DFT results

DFT-r2SCAN gives Bi<sub>Pt</sub> in 1T-PtTe<sub>2</sub> (1/9 substitution) a lattice parameter along the a axis of 4.070 Å, a cell parameter along the c axis of 5.688 Å, an average of the 6 shortest interatomic distances from the doping site of 3.000 Å and an atomic volume change ΔΩ/Ω<sub>0</sub> of 4.024 %.
DFT-HSE06 gives K2Ag2GeS4 [Fddd] a lattice parameter along the a axis of 6.408 Å, a unit cell dimension b of 13.61 Å, a cell parameter along the c axis of 21.25 Å, a D<sub>calc</sub> of 3.546 g/cm3, a mean NN distance of 2.500 Å and a shortest interatomic distance d<sub>min</sub> of 2.229 Å.
DFT-r2SCAN gives Ti<sub>2</sub>Se<sub>3</sub> [P-31c] a lattice parameter along the a axis of 6.261 Å and a cell parameter along the c axis of 11.98 Å.
DFT-PBEsol predicts that NbNi<sub>35</sub> [P-6m2] has a lattice parameter along the a axis of 7.381 Å and a cell parameter along the c axis of 8.073 Å.
DFT-r2SCAN predicts that C<sub>Se</sub> in B3 BeSe (1/27 substitution) has a lattice parameter along the a axis of 5.126 Å, an average of the 4 shortest interatomic distances from the doping site of 1.789 Å and an atomic volume change ΔΩ/Ω<sub>0</sub> of -2.108 %.
DFT-r2SCAN predicts that Ba<sub>2</sub>CaMoO<sub>6</sub> [C2/m] has a lattice parameter along the a axis of 10.26 Å, a unit cell dimension b of 5.922 Å and a cell parameter along the c axis of 5.954 Å.
DFT-r2SCAN predicts that Al<sub>Zn</sub> in stannite-type Cu<sub>2</sub>ZnGeSe<sub>4</sub> (1/4 substitution) has a lattice parameter along the a axis of 5.610 Å, a cell parameter along the c axis of 11.17 Å, an average of the 4 shortest interatomic distances from the doping site of 2.416 Å and an atomic volume change ΔΩ/Ω<sub>0</sub> of 0.993 %.
DFT-PBEsol gives Fe3Ge [Pm-3m] a lattice parameter along the a axis of 3.583 Å, a D<sub>calc</sub> of 8.670 g/cm3, a mean NN distance of 2.534 Å and a shortest interatomic distance d<sub>min</sub> of 2.534 Å. In the lab, it shows a = 3.66 Å (cubic L1_2 (ε1)).
DFT-r2SCAN gives AgCu2I4 [I-4] a lattice parameter along the a axis of 6.186 Å and a cell parameter along the c axis of 11.90 Å.
DFT-PBEsol gives full-Heusler Ni<sub>2</sub>MnSn a lattice parameter along the a axis of 5.962 Å, a D<sub>calc</sub> of 9.123 g/cm3, a mean NN distance of 2.582 Å and a shortest interatomic distance d<sub>min</sub> of 2.582 Å. As measured, Ni2MnSn (Fm-3m) has a = 6.046 Å (L2_1 Heusler austenite).
DFT-r2SCAN predicts that Ge substituting for Bi (6-fold site) in Li4Ba3Bi4 [C2/m] (1 in 12) has a lattice parameter along the a axis of 9.338 Å, a unit cell dimension b of 16.75 Å, a cell parameter along the c axis of 5.087 Å, an average of the 6 shortest interatomic distances from the doping site of 2.879 Å and an atomic volume change ΔΩ/Ω<sub>0</sub> of -1.121 %.
DFT-HSE06 gives Pb<sub>2</sub>PdCl<sub>6</sub> [P2<sub>1</sub>/c] a lattice parameter along the a axis of 9.519 Å, a unit cell dimension b of 6.630 Å, a cell parameter along the c axis of 7.914 Å, a D<sub>calc</sub> of 4.878 g/cm3, a mean NN distance of 2.552 Å and a conventional unit cell angle β of 89.51 degrees. Experimentally, it has a = 9.037, b = 6.224, c = 8.162 Å (single crystal, single-crystal X-ray diffraction, on the paper's own axes).